{"formula": "lithium gold tantalum chloride LiAuTaCl6", "sg": "R3", "case": "uniaxial strain ∥ [1-100]: -2%", "xc": "rev-vdW-DF2", "calculated bandgap [eV]": 0.0}
{"formula": "tungsten molybdenum oxide WMo3O12", "sg": "Pm", "case": "uniaxial [100] strain of +2%, laterally clamped", "xc": "r²SCAN", "calculated bandgap [eV]": 2.1}
{"formula": "In2GaAlN4", "sg": "Aem2", "xc": "B3LYP", "calculated bandgap [eV]": 2.5}
{"formula": "scandium aluminum phosphide ScAlP2", "sg": "P3m1", "case": "at a pressure of 4 GPa", "xc": "GW (G0W0@PBEsol)", "calculated bandgap [eV]": 2.5}
{"formula": "sodium tantalum niobium oxide Na2TaNbO6", "sg": "R3", "case": "ε_biax = +1.5% in the (0001) plane", "xc": "HSE06@PBE", "calculated bandgap [eV]": 4.5}
{"formula": "InGaP2", "sg": "P3m1", "case": "-0.8% biaxial strain in the (0001) plane", "xc": "GGA-PBEsol", "calculated bandgap [eV]": 0.7, "expt.": "unstrained Ga0.5In0.5P (alloy, F-43m): band gap 1.9 eV (298 K, direct, random alloy (disordered Ga/In))"}
{"formula": "Ge2In2O5", "sg": "P-3m1", "xc": "GW (G0W0@PBE)", "calculated bandgap [eV]": 0.6}
{"formula": "Ga3N2P", "sg": "P3m1", "case": "-2% biaxial strain in the (0001) plane", "xc": "GGA-PBEsol", "calculated bandgap [eV]": 0.0}
{"formula": "Nb-W-Al compound NbWAl10", "sg": "R-3", "xc": "TPSS", "calculated bandgap [eV]": 0.0}
{"formula": "Hf2GeSiO8", "sg": "Pm", "case": "shear strain of +3% between the [001] and [010] directions", "xc": "GGA-PBEsol", "calculated bandgap [eV]": 2.6}
{"formula": "CaF2", "sg": "Fm-3m", "case": "-3% biaxial strain in the (001) plane, other dimensions held", "xc": "PBE+D3(BJ)", "calculated bandgap [eV]": 7.6, "expt.": "unstrained CaF2 (Fm-3m): optical gap 11.11 eV (single crystal, synchrotron normal-incidence reflectance)"}
{"formula": "SnGeSi14", "sg": "P-42m", "xc": "r2SCAN+rVV10+SOC", "calculated bandgap [eV]": 0.4}
{"formula": "copper zinc oxide CuZnO2", "sg": "P3m1", "case": "shear strain of +3.38% between the [1-100] and [0001] directions", "xc": "r2SCAN+D4", "calculated bandgap [eV]": 0.0}
{"formula": "SrSnO3", "sg": "Imma", "case": "-4.5% biaxial strain in the (001) plane", "xc": "WC", "calculated bandgap [eV]": 2.1, "expt.": "unstrained SrSnO3 (Pnma): optical gap 4.1 eV (roughly, an indirect gap, at an unstated temperature)"}
{"formula": "kochkarite (PbBi4Te7)", "sg": "P-3m1", "case": "at a pressure of 4 GPa", "xc": "B3LYP", "remark": "doubtful: the step to a band edge, which was taken from another method's bands, may not hold here", "calculated bandgap [eV]": 1.0, "expt.": "PbBi4Te7 (P-3m1) at ambient pressure: band gap 0.2 eV"}
{"formula": "SiGe", "sg": "Imm2", "case": "uniaxial [100] strain of +1.6%, laterally clamped", "xc": "PW91", "calculated bandgap [eV]": 0.4, "expt.": "Si0.5Ge0.5 (alloy, amorphous): optical gap 1.43 eV (film, hydrogenated a-Si,Ge:H, about 50 at.% Ge, magnetron sputtered, Tauc plot)"}
{"formula": "potassium copper antimonide K2CuSb", "sg": "Cmcm", "xc": "HSE06", "calculated bandgap [eV]": 1.8}
{"formula": "ZrV2SSe5", "sg": "P3m1", "case": "ε_biax = -3.6% in the (0001) plane", "xc": "PBE+D3(BJ)", "calculated bandgap [eV]": 0.0}
{"formula": "zinc cobalt telluride ZnCoTe2", "sg": "Pmmm", "xc": "GGA-PBEsol", "calculated bandgap [eV]": 0.0}
{"formula": "Al2AsSb", "sg": "R3m", "case": "ε_biax = +1% in the (11-20) plane", "xc": "GGA-PBE", "calculated bandgap [eV]": 0.2}
{"formula": "W2MoS3Se3", "sg": "Cm", "xc": "HSE06@PBE", "calculated bandgap [eV]": 1.3}
{"formula": "LuBiAl2O6", "sg": "P4/mmm", "case": "on the lattice of LaBiAl2O6", "xc": "HSE06", "calculated bandgap [eV]": 3.6}
{"formula": "WMoS2Se2", "sg": "P-6m2", "xc": "PBE+D3(BJ)", "calculated bandgap [eV]": 0.8, "expt.": "WMoS2Se2 (alloy, P63/mmc): optical gap 1.74 eV (nanostructure, UV-Vis absorbance)"}
{"formula": "ScSbSeTe2", "case": "sheet", "xc": "HSEsol", "calculated bandgap [eV]": 1.5}